When AlYO3 (P3m1) is calculated with vdW-DF-cx, the calculated band gap Eg is 2.89 eV. When B4N3P (Pmm2) (uniaxially strained by +3.6% along [010]) is calculated with PBE+D3(BJ), the calculated band gap Eg is 0.00 eV. We ran LDA on Hf3Zr3C2N2 (Pm) (biaxially strained by +0.8% in the (010) plane) and found that its calculated band gap Eg is 0.00 eV. When an atomically thin sheet of Ti2Se3S3 is calculated with PBE+SOC (remark: doubtful: the gap is so narrow that the bands may be crossed or inverted), the calculated band gap Eg is 0.04 eV. When Y3Pt2Ga9 (Immm) (biaxially strained by -0.5% in the (100) plane) is calculated with GGA-PBEsol, the calculated band gap Eg is 0.00 eV. When Sr2MgWO6 (I4/m) is calculated with PBE0@PBE, the calculated band gap Eg is 5.61 eV. As measured, it has a band gap of 3.6 eV (powder, diffuse reflectance). When HfZrO4 (P-4m2) (uniaxially strained by +1.6% along [001]) is calculated with GW (G0W0 from LDA), the calculated band gap Eg is 6.17 eV. We ran HSE on beta-GaSe (P6_3/mmc) (biaxially strained by -2.4% in the (0001) plane) and found that its calculated band gap Eg is 2.04 eV. In the lab, unstrained GaSe (P63/mmc) shows a band gap of 1.92 eV (powder, diffuse reflectance). We ran LDA on NbMo2S3Se3 (P3m1) (biaxially strained by +1.5% in the (0001) plane) and found that its calculated band gap Eg is 0.00 eV. When In5Al3N8 (P3m1) (biaxially strained by +0.8% in the (0001) plane) is calculated with GGA-PBE, the calculated band gap Eg is 0.37 eV. We ran GGA-PBE on GeVCSn (P3m1) and found that its calculated band gap Eg is 0.00 eV. When SnSb2O6 (R3) (R3 order with 45% unlike pairs) is calculated with PBEsol0, the calculated band gap Eg is 2.71 eV. We ran GW (G0W0 from PBE) on hexagonal La2O3 (biaxially strained by +3% in the (0001) plane) and found that its calculated band gap Eg is 4.95 eV. As measured, unstrained La2O3 (P-3m1) has a band gap of 5.4 eV. When Hf2NbMo2C5 (I4/mmm) is calculated with GGA-PBE, the calculated band gap Eg is 0.00 eV. We ran PBE0 on ZrSiO4 (F-43m) and found that its calculated band gap Eg is 7.26 eV. Experimentally, ZrSiO4 (amorphous) has a band gap of 6.0 eV. When BiCuSeO (P4/nmm) (at 4 GPa) is calculated with LDA, the calculated band gap Eg is 0.38 eV. When BiCuSeO (ZrCuSiAs type, P4/nmm) at ambient pressure is measured, the band gap is 0.8 eV.